Simulation summary

With SCAN, we obtain for HfO2 (Pca21) (remark: doubtful: it includes the strain energy of another functional's geometry) a ΔEf of -3.9 eV per atom. Measurements on HfO2 (P21/c) find a formation enthalpy of -1145 kJ/mol (298 K, Barin thermochemical tables).

With r²SCAN+D4, we obtain for hexagonal CsCdBr₃ (remark: doubtful: it includes the strain energy of another functional's geometry) a ΔEf of -1.6 eV per atom. When it is measured, the formation enthalpy is -743 kJ/mol, or -1.54 eV/atom (powder, 298.1 K, solution calorimetry).

Calculations on a neutral nitrogen-site vacancy in trigonal TiTaN₂ (P3̄m1) (36-atom cell, from the pure elements) with r²SCAN+SOC (remark: doubtful: it includes the strain energy of another functional's geometry) yield a formation enthalpy of 3.7 eV.

With r²SCAN+SOC, we obtain for the (112̄0) surface plane of hexagonal MoRu (P6̄m2) (4.1 Å film) a work function Φ of 4.0 eV.

With PET-OMAD-S (machine-learned potential), we obtain for ullmannite-type PdSbS a mean atomic volume of 20 Å^3/atom.

With GGA-PBE, we obtain for a silicon substitutional on zirconium in monoclinic ZrO₂ (P2₁/c) (1 in 8) (remark: doubtful) a substitution energy E_sub of 4.0 eV.

Calculations on a neutral gallium-site vacancy in tetragonal ZrTi₂Ga₄ (I4/mmm) (28-atom cell, from the pure elements) with GGA-PBEsol yield a formation enthalpy of 2.7 eV.

With RPBE+D3, we obtain for the (3 1 1) surface plane of Ag (12.5 Å film) a theoretical Eg of 0.0 eV. In the lab, bulk Ag (Fm-3m) shows a band gap of 0 eV (a metal, no gap).